| Compound | Space group | Case | measured | Method | Result |
|---|---|---|---|---|---|
| cubic Lu$_{2}$PdRu | #225 | - | - | r²SCAN | energy of formation -0.7 eV/atom |
| cubic Ba$_{2}$LuNbO$_{6}$ | #225 | - | - | r2SCAN, of the electrons alone, at long wavelengths | refractive index 2.130; birefringence 0.000 |
| orthorhombic HgRaSTe | #36 | - | - | r²SCAN | density 7.17 g/cm³; energy above competing phases -13 meV/atom; cohesive energy 3.03 eV/atom |
| rhombohedral H$_{6}$Mg$_{2}$Os | #148 | - | - | r2SCAN+rVV10 | volume 8 Å³/atom |
| orthorhombic ClHZn | #19 | - | - | r2SCAN+rVV10 | volume 18 Å³/atom |
| rhombohedral AsB$_{3}$Se$_{6}$ | #148 | - | - | r²SCAN | density 3.19 g/cm³; energy above competing phases 65 meV/atom; cohesive energy 3.79 eV/atom |
| hexagonal GeHLaMg | #187 | - | - | r²SCAN | energy of formation -0.8 eV/atom |
| orthorhombic LiPt$_{2}$Yb$_{2}$ | #71 | - | - | r²SCAN | density 12.27 g/cm³; energy above competing phases -11 meV/atom; cohesive energy 4.41 eV/atom; states at Fermi level 1.77 per eV per atom |
| hexagonal AgC$_{2}$O$_{6}$Rh | #176 | - | - | r²SCAN | energy of formation -1.1 eV/atom |
| 2H-NaS$_{2}$Ta | - | - | - | r²SCAN | density 6.30 g/cm³; energy above competing phases -35 meV/atom; cohesive energy 5.11 eV/atom |
| orthorhombic CoGa$_{2}$GeNi$_{2}$ | #65 | - | - | r²SCAN | volume 14 Å³/atom |
| Mg3BiSb | P3m1 | temperature: 600 | - | self-consistent phonons (a learned potential corrected by r2SCAN, on DFT's structure as the potential relaxed it when warm) | lowest static frequency in the superlattice at 600 K by SCPH in a potential corrected to r2SCAN 15 cm⁻¹; static frequency of the softest mode that doubles the cell at 600 K by SCPH in a potential corrected to r2SCAN 19 cm⁻¹; static frequency of the lowest optical mode at Γ at 600 K by SCPH in a potential corrected to r2SCAN 59 cm⁻¹; static frequency of the lowest optical mode at Γ, if it's polar, at 600 K by SCPH in a potential corrected to r2SCAN 59 cm⁻¹; anharmonicity σ at 600 K by SCPH in a potential corrected to r2SCAN 0.42; volume at 600 K by SCPH in a potential corrected to r2SCAN 28.01 Å³ per atom |
| In2(C2O4)(SeO3)2·4H2O | P-1 | - | - | r2SCAN+rVV10 | volume 11 Å³/atom |
| SrCu2GeS4 | P3221 | - | SrCu2GeS4 (P32): volume = 20.81 Å³/atom (diffraction) | self-consistent phonons (a learned potential corrected by r2SCAN, on DFT's structure as the potential relaxed it when warm) | volume at 300 K by SCPH in a potential corrected to r2SCAN 20.96 Å³ per atom; anharmonicity σ at 300 K by SCPH in a potential corrected to r2SCAN 0.28; anharmonicity σ, without zero-point motion, at 300 K by SCPH in a potential corrected to r2SCAN 0.27 |
| orthorhombic AgK$_{2}$P | #63 | temperature: 300 | - | Boltzmann equation in PET-MAD, on a structure that the potential relaxed and DFT didn't | mean lattice thermal conductivity at 300 K by the Boltzmann equation in a learned potential 1.53 W/(m K); lattice thermal conductivity in its best direction at 300 K by the Boltzmann equation in a learned potential 1.94 W/(m K); lattice thermal conductivity in its worst direction at 300 K by the Boltzmann equation in a learned potential 1.26 W/(m K); ratio of the best direction's lattice thermal conductivity to the worst's at 300 K by the Boltzmann equation in a learned potential 1.54; mean lattice thermal conductivity with one isotope of each element at 300 K by the Boltzmann equation in a learned potential 1.53 W/(m K); mean width of the phonons, as a share of their frequency, at 300 K by the Boltzmann equation in a learned potential 3.3 % |
| rhombohedral Ir$_{3}$MgSi$_{7}$ | #167 | - | - | r2SCAN, from the optical spectrum | plasma energy of the free electrons 2.80 eV |